Simulation summary

compound & symmetry & system & functional & remark & result & experiment \\
\hline
B1 sodium fluoride & - & biaxial ε∥ = -1.6%, (001) plane & SevenNet-l3i5 (machine-learned potential) & - & strain energy 2.130 meV/atom; half-trace of the in-plane stress tensor (compression negative) -1.719 GPa & - \\
lead telluride & Pm-3m & - & DFT-LDA & - & mean atomic volume 29 A^3/atom & PbTe (Fm-3m): volume 33.61 Å³/atom (298 K, diffraction) \\
NaBa4Ta3O12 & Im-3m & - & r2SCAN+rVV10 & - & electron band mass 0.81 m0 & - \\
Ni3C2 & P4/mbm & pressure: 6 GPa & PET-OMat-S (machine-learned potential) & - & mean atomic volume 9 A^3/atom & - \\
Al3N2P & Cmc21 & - & HSE & - & crystallographic density Dx 2.994 g cm⁻³; mean nearest-neighbour distance 1.979 angstrom; lattice constant a 10.12 angstrom; unit-cell parameter b 5.753 angstrom; c 5.332 angstrom; average Al-site bond length (first coordination sphere) 1.914 angstrom & - \\
Zn3Se2Te & I-4m2 & +1% uniaxial strain parallel to [100] & WC+SOC & - & electron band mass 0.07 m0 & - \\
AgCu2Cl4 & P-42m & - & GFN1-xTB (tight binding) & doubtful: the average over energy may be far from the value at the Fermi level itself, and can even change the other way & near-Fermi-level density of states (DOS, window half-width ≈ 0.2 eV) 2.558 states/eV per atom & - \\
Ga7N2P5 & I-4m2 & - & r²SCAN & - & lattice constant a 3.682 angstrom; c 35.92 angstrom; crystallographic density Dx 4.575 g cm⁻³; mean nearest-neighbour distance 2.216 angstrom & - \\